Computed values

Q: What does N12-SX give for the HgIn4P4S(11-20) surface (R3m, No. 160) (4.2-Å-thick slab)?
A: The calculated band-gap energy is 2.62 eV.

Task: estimate the DFT-HSE06 result for a (110)-oriented slab of Sr2Ir (about 8 Å thick, with platinum in place of the outermost iridium).
Answer: calculated band-gap energy 0.00 eV

Task: estimate the DFT-PBEsol result for Ba6Sn3AlIn2 (Cm, No. 8).
Answer: calculated band-gap energy 0.00 eV

Q: What does DFT-HSE06 give for Y3CuGa2Al3 (P-62m, No. 189)?
A: The calculated band-gap energy is 0.00 eV.

Task: estimate the N12-SX result for a 2D slab of ordered MoS1.5Se0.5 (Pmc21, No. 26) (4-layer slab).
Answer: calculated band-gap energy 0.76 eV
In experiments on MoS1.5Se0.5 (alloy, P63/mmc), the optical gap is 1.79 eV (1 layer, photoluminescence).

Task: estimate the rVV10 result for a sheet of ScCl (R-3m) (1 layer).
Answer: calculated band-gap energy 0.00 eV

Q: What does r2SCAN+D3(BJ)-ATM give for ordered TiIn0.8Ga0.2 (P4/mmm, No. 123)?
A: The calculated band-gap energy is 0.00 eV.

Q: What does DFT-PBEsol give for LaNiSb (P63/mmc, No. 194)?
A: The calculated band-gap energy is 0.00 eV.

Q: What does HSEsol give for the MgBi2O4(010) surface (C2/m, No. 12) (6.7-Å-thick slab)?
A: The calculated band-gap energy is 3.34 eV.

Task: estimate the DFT-HSE06 result for the BaAgSeF(100) surface (P4/nmm, No. 129) (4.3-Å-thick slab).
Answer: calculated band-gap energy 2.09 eV

Task: estimate the HSEsol result for the MgCdZn3Te5(100) surface (Imm2, No. 44) (8.8-Å-thick slab).
Answer: calculated band-gap energy 2.53 eV

Task: estimate the DFT-HSE06 result for Ge5Si (P21/m, No. 11).
Answer: calculated band-gap energy 0.84 eV